DFT results

In2PSb in R3m by SevenNet-0 (machine-learned potential) → C44 9.77 GPa, Poisson's ratio (Hill) 0.360, hardness (Vickers, empirical estimate) 1.784 GPa, longitudinal sound velocity vl (polycrystalline) 3.270 km/s, polycrystalline shear wave velocity 1.528 km/s, elastic-constant Debye temperature TD 162.4 K
Ga1 N2 Sc1 in R-3m, (11-20) surface, slab thickness = 9.3 Å by MACE-MPA-0 (machine-learned potential) → specific surface energy 1.8 J m⁻²
O10 Ta3 V1 in Amm2, Vac_Ta (q = 0) defect (site 3 of 3), 28 atoms/cell by GGA-PBE → average displacement of first-nearest-neighbor atoms away from the defect site -0.005 Å, largest atomic shift in the host crystal 0.270 Å
N1 Ta1 in P-62m, O_N defect, 1 out of 18 by GGA-PBEsol → length of lattice vector a 5.179 Å, lattice parameter c 2.904 Å, ⟨d⟩ from the doped site to its 5 NNs 2.167 Å, volume change per atom 0.134 %
romarchite (SnO) by GGA-PBEsol → D(E) averaged from about 0.4 eV below to about 0.4 eV above EF 0.047 states/eV per atom
In5AlAsNSb4 in Pm by PET-OMAD-S (machine-learned potential) → Voigt–Reuss–Hill shear modulus 20.40 GPa, aggregate Young's modulus Y (VRH) 53.79 GPa, highest phonon frequency at q = 0 for the cell used in the calculation 473.6 cm⁻¹, mixing energy relative to In5AlAs2Sb4 and In5AlN2Sb4 in the Pm structure 19.22 meV atom⁻¹, Poisson's ratio (Hill) 0.318, longitudinal sound velocity vl (polycrystalline) 3.670 km/s
Li2 O1 in Fm-3m, Zn_Li defect, 1 out of 16 by GGA-PBEsol → substitution energy E_sub 4.0 eV
Co2GeSi in C2/m, (100) surface, 5.8 Å film by GGA-PBE → D(E) averaged from about 0.2 eV below to about 0.2 eV above EF 0.790 states/eV per atom
SnSi3 in P3m1, (11-20) surface, 8.0 Å film, hydrogen-capped by r²SCAN → computed Eg 1.7 eV
O1 S1 Ti2 in Imm2, (010) surface, slab thickness = 12.2 Å by LDA (remark: doubtful: it includes the strain energy of another functional's geometry) → specific surface energy 1.2 J m⁻²
C2 Hf1 Ta1 in P4/mmm, (110) surface, slab thickness = 6.8 Å by LDA (remark: doubtful: it includes the strain energy of another functional's geometry) → specific surface energy 2.0 J m⁻²
Ge2 S1 Se3 Sn2 in Pm, 2D sheet, 1L by HSE06@PBE (remark: doubtful) → valence band maximum below the vacuum level 4.9 eV
As4 Ga5 In1 P2 in Pm, V_Ga (q = 0) defect (site 3 of 5), 24-atom simulation cell, with respect to the elemental phases by PET-OMAD-S (machine-learned potential) → E_f 3.5 eV
C1 Ge5 Si2 in P3m1, (11-20) surface, slab thickness = 3.8 Å by GGA-PBEsol → average nearest-neighbor distance ⟨dNN⟩ 2.193 Å, vertical distance between the film's topmost and bottommost nuclei 2.721 Å, shortest nearest-neighbor distance 1.831 Å
cubic AlSb, (110) surface, slab thickness = 10.9 Å by RPBE (remark: doubtful: it includes the strain energy of another functional's geometry) → specific surface energy 0.5 J m⁻²
Hf1 O4 Zr1 in P21/m, (010) surface, slab thickness = 5.4 Å by LAK → E_vac − E_CBM 2.4 eV
Al1 H3 in R-3c, (11-20) surface, slab thickness = 11.0 Å by GGA-PBE → E_vac − E_CBM 4.5 eV
Au1 S1, (10-10)-oriented slab, ~10 Å thick by revPBE → D(E) averaged from about 0.2 eV below to about 0.2 eV above EF 0.712 states/eV per atom
rocksalt NaBr in Fm-3m by GGA-PBEsol → formation energy per atom -1.7 eV per atom [lab value: formation enthalpy = -361 kJ/mol (compiled standard enthalpy)]
Co1 Ni1 Pd1 Pt1 in Pm by GGA-PBEsol → D(E) averaged from about 0.4 eV below to about 0.4 eV above EF 1.325 states/eV per atom, spin polarisation in the vicinity of the Fermi level -54.88 %, maximum site-projected spin moment 1.895 Bohr magnetons, mixing energy relative to CoPt2Ni and CoPd2Ni in the Cmmm structure -9.089 meV atom⁻¹
Ti3 Zr1 in P63/mmc, (0001) surface, slab thickness = 9.4 Å by r²SCAN (remark: doubtful: it includes the strain energy of another functional's geometry) → specific surface energy 2.0 J m⁻²
Al1 Hg2 In3 Te8 in C2 by MACE-MPA-0+D3(BJ) (machine-learned potential) → formation energy per atom -0.3 eV per atom
Al1 Ga3 N4 in Cm, H_i (q = 0) defect, 32-atom simulation cell, with respect to the elemental phases by GGA-PBE (remark: doubtful: it includes the strain energy of another functional's geometry) → E_f 3.3 eV
Al2 P1 Sb1 in R3m, (11-20) surface, slab thickness = 8.3 Å by PBE0@PBE → computed Eg 2.2 eV
Pt1 S1 Sn1 in P213, (001) surface, slab thickness = 12.2 Å by LAK (remark: doubtful: the gap is so narrow that the bands may be crossed or inverted) → computed Eg 0.1 eV
Li5 N2 Sc1 Te1 in P4/mmm, Co_Sc defect, 1 out of 4 by LDA → length of lattice vector a 4.090 Å, lattice parameter c 7.819 Å, ⟨d⟩ from the doped site to its 2 NNs 1.861 Å, volume change per atom -1.340 %
Al3 In1 N6 Sc2 in C2/m by SCAN (remark: doubtful) → harmonic average of the effective mass of holes over crystal directions 0.612 m_0
Pt2 S1 Se2 Te1, 2D sheet by GGA-PBE (remark: doubtful) → valence band maximum below the vacuum level 5.2 eV
B2 FeAl, (110) surface, slab thickness = 4.0 Å by GGA-PBEsol → average nearest-neighbor distance ⟨dNN⟩ 2.524 Å, vertical distance between the film's topmost and bottommost nuclei 2.776 Å, shortest nearest-neighbor distance 2.500 Å
rock-salt HfC in Fm-3m, (110) surface, 9.7 Å film by GGA-PBE → WF 3.5 eV [lab value: HfC (Fm-3m): work function = 3.47 eV (298 K)]
KScBr4 in Cmmm by GGA-PBE → harmonic average of the effective mass of holes over crystal directions 2.707 m_0
Hf1 O8 Zr3 in Pmm2, P_O defect (site 6 of 6), 1 out of 16 by SCAN → net spin magnetic moment per cell 1 Bohr magnetons, maximum site-projected spin moment 0.309 Bohr magnetons